BiSnCuAu in P3m1, no. 156 by DFT-PBE → density of states N(E) averaged over approximately EF ± 0.2 eV 0.452 states/eV per atom
Ni2In-type InCu2 by DFT-PBE → mass per unit volume 8.624 g/cm3, ⟨dNN⟩ 2.618 Å, a-axis lattice constant 4.467 Å, cell length c 5.390 Å, average distance from the Cu site to its first coordination shell 2.836 Å [observed: a = 4.294, c = 5.233 Å (powder X-ray diffraction)]